Calculations on monoclinic Cu3AsS4 in #6 with r2SCAN yield a density of states within about 0.2 eV of the Fermi energy of 0.412 states/eV per atom. With PBEsol, we obtain for tetragonal PaAsSe in #129 a volume of 21.4 Å^3/atom. With rMS-RPBEl, we obtain for monoclinic PdPt2SbTe in #11 a calculated energy band gap of 0.00 eV. With rVV10, we obtain for hexagonal TaNi7 in #187 (remark: doubtful: the average over energy may be far from the value at the Fermi level itself, and can even change the other way) a density of states within about 0.2 eV of the Fermi energy of 1.411 states/eV per atom. Calculations on orthorhombic MoP2 in #36 with HISS yield a calculated energy band gap of 0.00 eV. In experiments on it, the band gap is 0 eV (orthorhombic Cmc21, metallic, no gap). Calculations on tetragonal NbW7 in #123 with SevenNet-0 (machine-learned potential) yield a volume of 16.4 Å^3/atom. Calculations on monoclinic Ti2NbVO8F2 in #8 with HSE06 yield a volume of 15.0 Å^3/atom. With r2SCAN, we obtain for rhombohedral CdGa4Sb4S in #160 a volume of 28.2 Å^3/atom. With PET-OMAD-S (machine-learned potential), we obtain for orthorhombic V4AlB5 in #38 (P = 3 GPa) a volume of 9.2 Å^3/atom. With PET-MAD-S 1.6 (machine-learned potential), we obtain for orthorhombic RhAsS in #31 a formation energy per atom of -0.72 eV atom⁻¹. Calculations on trigonal TaNbRu4 in #164 with HSE06 yield a volume of 15.1 Å^3/atom. With rVV10, we obtain for C6H18SSi2 in C2/c (at 8 GPa) a volume of 7.2 Å^3/atom. Experiment gives C6H18SSi2 (C2/c) at ambient pressure a volume of 10.43 Å³/atom (100 K, diffraction). With PBEsol, we obtain for cubic NiAlSn in #216 a volume of 16.9 Å^3/atom. Calculations on triclinic NO2 in #2 with rVV10 yield a volume of 13.0 Å^3/atom. As measured, NO2 (P21/c) has a volume of 13.54 Å³/atom (228 K, diffraction). With vdW-DF-cx, we obtain for rhombohedral SrRuCuZn in #160 (remark: doubtful) an average Fermi velocity of 3.988 10⁵ m/s. With MS1, we obtain for monoclinic SnGeSi4 in #8 (remark: doubtful: it includes the strain energy of another functional's geometry) a formation energy per atom of 0.09 eV atom⁻¹.